DFT results

crystal & symmetry & case & functional & remark & result & experiment \\
\hline
AlInAg$_{2}$Se$_{4}$ & Ama2 & - & MACE-MPA-0 (machine-learned potential) & - & shear modulus (Hill average) 11.62 GPa; Young's modulus (Hill average) 32.01 GPa; highest zone-centre vibration of the computed cell 384.7 cm⁻¹; energy relative to the I-4 order 41.08 meV/atom; Poisson's ratio (Hill average) 0.378; longitudinal speed of sound in a polycrystal 3.391 km/s & - \\
MoHfN$_{2}$ & P$\bar{3}$m1 & uniaxial strain ε = +1.5% along [1$\bar{1}$00] & PBEsol & - & volume 10.8 Å³/atom & - \\
Zr$_{2}$PbSrO$_{6}$ & Pmm2 & -0.8% biaxial strain parallel to (010) & HSE06 & - & calculated band gap 4.70 eV & - \\
InGaO3 & R32 & - & PBEsol & - & calculated band gap 1.59 eV & InGaO3 (β-Ga2O3 type, C2/m): band gap = 3.3 eV (approximate) \\
VTiO$_{4}$ & I$\bar{4}$m2 & uniaxial strain ε = +3.6% along [001] & r2SCAN & - & density of states within about 0.2 eV of the Fermi level 0.574 states/eV per atom; spin polarisation near the Fermi level 100 %; largest spin moment on one atom 1.069 μB & - \\
L10 PdMn & - & sheared by +3% between the [100] and [001] axes & PBEsol & - & density of states within about 0.4 eV of the Fermi level 0.492 states/eV per atom; largest spin moment on one atom 3.672 μB; energy relative to the unstrained cell 4.043 meV/atom; shear stress 3.151 GPa & unstrained PdMn (CuAuI type, P4/mmm): ordered moment = 4.4 μB (for Mn, 298 K, neutron diffraction) \\
BiNaTe$_{2}$ & P4/mmm & - & r2SCAN & - & density of states within about 0.2 eV of the Fermi level 0.158 states/eV per atom & - \\
HfSSe & P$\bar{3}$m1 & ordered, space group P$\bar{3}$m1, 12% unlike pairs & HSEsol & - & calculated band gap 0.72 eV & - \\
Mn$_{2}$WP$_{12}$ & C2/c & - & PBE & - & energy of formation -0.35 eV/atom & - \\
marcasite-type CoAs$_{2}$ & - & - & optB88-vdW & - & volume 16.1 Å³/atom & CoAs2 (P21/c): volume = 15.42 Å³/atom (diffraction) \\
Cd$_{2}$AsI & R$\bar{3}$m & - & PBEsol & - & lattice constant a 4.142 Å; lattice constant c 21.01 Å; density 6.811 g/cm³; mean distance to the nearest neighbour 2.864 Å; shortest distance from I to its first shell of neighbours 3.214 Å; longest distance from I to its first shell of neighbours 3.214 Å & - \\
Sn$_{3}$Ge$_{3}$Se$_{3}$TeS$_{2}$ & Amm2 & at 1 gigapascals & PBEsol & - & lattice constant a 5.753 Å; lattice constant b 5.734 Å; lattice constant c 17.15 Å; density 5.885 g/cm³; mean distance to the nearest neighbour 2.725 Å; shortest distance from Sn to its first shell of neighbours 2.655 Å & - \\
TaZrF$_{6}$ & Fm$\bar{3}$m & - & PBE & - & energy of formation -2.86 eV/atom & - \\
FeCa$_{2}$O$_{3}$Cl & - & 2D form, in-plane ε$_{xx}$ = ε$_{yy}$ = +2% & PBEsol & doubtful & density of states within about 0.2 eV of the Fermi level 0.255 states/eV per atom; spin polarisation near the Fermi level -65.06 % & - \\
Ga$_{3}$As$_{2}$Sb & I$\bar{4}$m2 & - & PBEsol & - & shear modulus (Hill average) 36.63 GPa; Young's modulus (Hill average) 91.50 GPa; elastic constant C11 116.3 GPa; elastic constant C12 23.57 GPa; elastic constant C13 43.13 GPa; elastic constant C33 94.47 GPa & - \\
ordered Mg$_{0.5}$Zn$_{0.5}$O & Pmmn & uniaxial strain ε = +3.6% along [001] & HSEsol & - & calculated smallest direct gap 3.796 eV & Mg0.5Zn0.5O (alloy, P63mc): band gap = 4.5 eV (film) \\